When CaMn2F6 [C2/c] is calculated with HSE06 hybrid DFT, the calculated smallest valence-to-conduction band separation at the same k-point is 5.81 eV.

Measurements on AgAuS (petrovskaite) find a density of 9.44 g/cm³ (X-ray density). We ran HSE06+D3 on AgAuS [Cmcm] and found that its calculated smallest valence-to-conduction band separation at the same k-point is 1.63 eV, its calculated density is 9.46 g/cm3 and its decomposition energy (negative if stable) is 11 meV/atom.

When V2O3 (C2/c) is measured, the band gap is 0.6 eV (at an unstated temperature). We ran r2SCAN+U on V2O3 [Ibca] and found that its calculated smallest valence-to-conduction band separation at the same k-point is 0.77 eV.

When Na6Ge2O7 [C2] is calculated with HSE06 hybrid DFT, the calculated smallest valence-to-conduction band separation at the same k-point is 4.64 eV.

When Tl2HgO2 [C2/m] is calculated with HSE06 hybrid DFT, the calculated smallest valence-to-conduction band separation at the same k-point is 2.34 eV.

We ran HSE06 hybrid DFT on YCl3 [P63/m] and found that its calculated smallest valence-to-conduction band separation at the same k-point is 5.37 eV.

Measurements on CdGa2S4 (I-4) find a smallest direct gap of 3.44 eV (direct, optical absorption). We ran HSE06 hybrid DFT on defect chalcopyrite CdGa2S4 [I-4] and found that its calculated smallest valence-to-conduction band separation at the same k-point is 3.25 eV.

As measured, LiGaS2 (Pna21) has a band gap of 4.15 eV. When LiGaS2 [Pna21] is calculated with r2SCAN meta-GGA, the calculated smallest valence-to-conduction band separation at the same k-point is 3.66 eV.

We ran HSE06 hybrid DFT on Rb2BaMo2O8 [R-3m] and found that its calculated smallest valence-to-conduction band separation at the same k-point is 6.16 eV.

When KLiMgSi [F-43m] is calculated with HSE06 hybrid DFT, the calculated smallest valence-to-conduction band separation at the same k-point is 1.35 eV.

When Rb3NaBe2F8 [P-3m1] is calculated with HSE06 hybrid DFT, the calculated smallest valence-to-conduction band separation at the same k-point is 9.15 eV.

When CsBiTe2 [P63/mmc] is calculated with r2SCAN+rVV10, the calculated smallest valence-to-conduction band separation at the same k-point is 1.65 eV.

We ran HSE06 hybrid DFT on LiYbF4 [I41/a] and found that its calculated smallest valence-to-conduction band separation at the same k-point is 6.73 eV.

When α-ZnP2O6 is calculated with HSE06 hybrid DFT, the calculated smallest valence-to-conduction band separation at the same k-point is 7.13 eV.

When InSBr [Pmn21] is calculated with r2SCAN meta-GGA, the calculated smallest valence-to-conduction band separation at the same k-point is 2.04 eV.

When AgBe2InTe4 [I-4] is calculated with HSE06 hybrid DFT, the calculated smallest valence-to-conduction band separation at the same k-point is 1.66 eV.

We ran r2SCAN meta-GGA on IrF7 [Aea2] and found that its calculated smallest valence-to-conduction band separation at the same k-point is 1.22 eV.

We ran r2SCAN meta-GGA on KLiTe [P4/nmm] and found that its calculated smallest valence-to-conduction band separation at the same k-point is 3.09 eV.

When Re2O4Cl5 [P1] is calculated with r2SCAN+rVV10, the calculated smallest valence-to-conduction band separation at the same k-point is 1.71 eV.

We ran HSE06 hybrid DFT on Cs3PdH5 [P4/mbm] and found that its calculated smallest valence-to-conduction band separation at the same k-point is 3.38 eV.

We ran r2SCAN+rVV10 on Ra2MgMoO6 [R-3m] and found that its calculated smallest valence-to-conduction band separation at the same k-point is 2.54 eV.

When Th3O4S2 [Pnma] is calculated with HSE06 hybrid DFT, the calculated smallest valence-to-conduction band separation at the same k-point is 3.14 eV.

When InIrS3 [P21/c] is calculated with HSE06 hybrid DFT, the calculated smallest valence-to-conduction band separation at the same k-point is 2.00 eV.

When Rb2Zn(SeO3)2 [R-3m] is calculated with HSE06 hybrid DFT, the calculated smallest valence-to-conduction band separation at the same k-point is 6.07 eV.